{"formula": "Cs2NaLiTe2", "sg": "P-4m2", "case": "Ca substituting for Na, 1 in 4", "xc": "DFT-PBEsol", "theoretical maximum bandgap in the neighbourhood of the Fermi energy [eV]": 2.239, "theoretical HOMO-LUMO gap [eV]": 0.000}
{"formula": "hexagonal triuranium octaoxide", "xc": "DFT-HSE06", "remark": "doubtful", "theoretical maximum bandgap in the neighbourhood of the Fermi energy [eV]": 1.680, "experimental value": "U3O8 (Amm2): band gap 1.89 eV (film, UV-vis spectroscopy)"}
{"formula": "InGaAl2N4", "sg": "Amm2", "case": "nitrogen-site arsenic (AsN) (next to 2 Al and 2 Ga), substituted fraction x = 1/32", "xc": "DD-r²SCANH+SOC", "theoretical maximum bandgap in the neighbourhood of the Fermi energy [eV]": 3.155, "theoretical HOMO-LUMO gap [eV]": 3.155}
{"formula": "Cs2MnBr6", "sg": "Fm-3m", "case": "manganese-site indium (InMn), substituted fraction x = 1/4", "xc": "DFT-r2SCAN", "remark": "doubtful: the moment doesn't fit the electron count, so bands are partly filled on this k-mesh", "theoretical maximum bandgap in the neighbourhood of the Fermi energy [eV]": 0.760, "theoretical HOMO-LUMO gap [eV]": 0.000}
{"formula": "ZrSn3S4Se4", "sg": "C2/m", "xc": "r²SCAN+SOC", "theoretical maximum bandgap in the neighbourhood of the Fermi energy [eV]": 0.342, "theoretical HOMO-LUMO gap [eV]": 0.342}
{"formula": "Mg3MnN3", "sg": "P-3", "case": "neutral hydrogen interstitial (H_i), supercell of 42 atoms", "xc": "mTASK", "theoretical maximum bandgap in the neighbourhood of the Fermi energy [eV]": 0.546, "theoretical HOMO-LUMO gap [eV]": 0.546}
{"formula": "Cd2Hg2Se3Te", "sg": "P1", "case": "mercury-site bismuth (BiHg) (next to 2 Se and 2 Te), substituted fraction x = 1/8", "xc": "DFT-HSE06", "theoretical maximum bandgap in the neighbourhood of the Fermi energy [eV]": 0.874, "theoretical HOMO-LUMO gap [eV]": 0.000}
{"formula": "Ga6Se5S", "sg": "P3m1", "xc": "PBE0", "theoretical maximum bandgap in the neighbourhood of the Fermi energy [eV]": 2.494, "theoretical HOMO-LUMO gap [eV]": 2.494}
{"formula": "InGa4Te7", "sg": "Pmn2_1", "xc": "DFT-HSE06", "theoretical maximum bandgap in the neighbourhood of the Fermi energy [eV]": 1.361}
{"formula": "Pb3SnS2Se2", "sg": "Cmmm", "case": "neutral Pb vacancy (next to 2 S and 4 Se), 32-atom cell", "xc": "AM05", "theoretical maximum bandgap in the neighbourhood of the Fermi energy [eV]": 0.202, "theoretical HOMO-LUMO gap [eV]": 0.202}
{"formula": "Na2BeS2", "sg": "C2/c", "xc": "HSEsol", "theoretical maximum bandgap in the neighbourhood of the Fermi energy [eV]": 4.479, "theoretical HOMO-LUMO gap [eV]": 4.479}
{"formula": "Mg2Cd3S5", "sg": "R3m", "case": "magnesium-site silver (AgMg) (site 1 of 2), substituted fraction x = 1/8", "xc": "r²SCAN+D4", "theoretical maximum bandgap in the neighbourhood of the Fermi energy [eV]": 1.928, "theoretical HOMO-LUMO gap [eV]": 0.000}
{"formula": "Ta2VO6", "sg": "P42/mnm", "case": "Ru substituting for V, 1 in 4", "xc": "SCAN+rVV10", "remark": "not the ground state", "theoretical maximum bandgap in the neighbourhood of the Fermi energy [eV]": 0.329, "theoretical HOMO-LUMO gap [eV]": 0.329}
{"formula": "Tl6SI4", "sg": "P4/mnc", "case": "thallium-site cadmium (CdTl) (site 1 of 2), substituted fraction x = 1/24", "xc": "N12-SX", "theoretical maximum bandgap in the neighbourhood of the Fermi energy [eV]": 1.136, "theoretical HOMO-LUMO gap [eV]": 0.464, "M_tot per cell [Bohr magnetons]": 1, "largest atomic spin magnetic moment [Bohr magnetons]": 0.277, "experimental value": "undoped Tl6SI4 (P4/mnc): band gap 2.04 eV"}
{"formula": "Pb4SSe3", "sg": "Pmm2", "case": "neutral selenium self-interstitial (Se_i), supercell of 32 atoms", "xc": "DFT-HSE06", "theoretical maximum bandgap in the neighbourhood of the Fermi energy [eV]": 0.628, "theoretical HOMO-LUMO gap [eV]": 0.628}
{"formula": "Cd4MnSe4Te", "sg": "I-4", "xc": "HISS", "theoretical maximum bandgap in the neighbourhood of the Fermi energy [eV]": 1.865, "theoretical HOMO-LUMO gap [eV]": 1.865, "largest atomic spin magnetic moment [Bohr magnetons]": 4.579}
{"formula": "γ-indium monoselenide", "case": "selenium-site palladium (PdSe) (site 1 of 2), Pd doping level: 7.14%", "xc": "DD-r²SCANH", "theoretical maximum bandgap in the neighbourhood of the Fermi energy [eV]": 1.745, "theoretical HOMO-LUMO gap [eV]": 1.745, "experimental value": "undoped InSe (R3m): band gap 1.26 eV (300 K, Photoluminescence)"}
{"formula": "Mg3Pb12Te2S10Se3", "sg": "P1", "case": "widely separated impurity pair", "xc": "DFT-HSE06", "theoretical maximum bandgap in the neighbourhood of the Fermi energy [eV]": 0.993, "theoretical HOMO-LUMO gap [eV]": 0.993, "pair interaction energy E_int (negative values indicate attraction) [eV]": 0.009}
{"formula": "Na2BaMgP2O8", "sg": "P-3", "xc": "DFT (LDA)", "theoretical maximum bandgap in the neighbourhood of the Fermi energy [eV]": 5.040, "theoretical HOMO-LUMO gap [eV]": 5.040}
{"formula": "Zn5SeTe4", "sg": "Cm", "case": "neutral Te vacancy (site 2 of 4), 30-atom cell", "xc": "HSE12s", "theoretical maximum bandgap in the neighbourhood of the Fermi energy [eV]": 1.985, "theoretical HOMO-LUMO gap [eV]": 1.985}
{"formula": "MgPb3S4", "sg": "C2/m", "case": "neutral Pb vacancy (site 3 of 3), 48-atom cell", "xc": "TASK", "theoretical maximum bandgap in the neighbourhood of the Fermi energy [eV]": 1.153, "theoretical HOMO-LUMO gap [eV]": 0.000}
{"formula": "Na2Nb2Se3S", "sg": "P3m1", "xc": "HSE12", "theoretical maximum bandgap in the neighbourhood of the Fermi energy [eV]": 1.183, "theoretical HOMO-LUMO gap [eV]": 1.183}
{"formula": "KCa2O6I", "sg": "R3", "case": "potassium-site cesium (CsK), substituted fraction x = 1/4", "xc": "r²SCAN+D3(BJ)", "theoretical maximum bandgap in the neighbourhood of the Fermi energy [eV]": 3.258, "theoretical HOMO-LUMO gap [eV]": 3.258}
{"formula": "LiLaC2O6", "sg": "C2/c", "xc": "DD-RSH-CAM", "theoretical maximum bandgap in the neighbourhood of the Fermi energy [eV]": 9.557, "theoretical HOMO-LUMO gap [eV]": 9.557}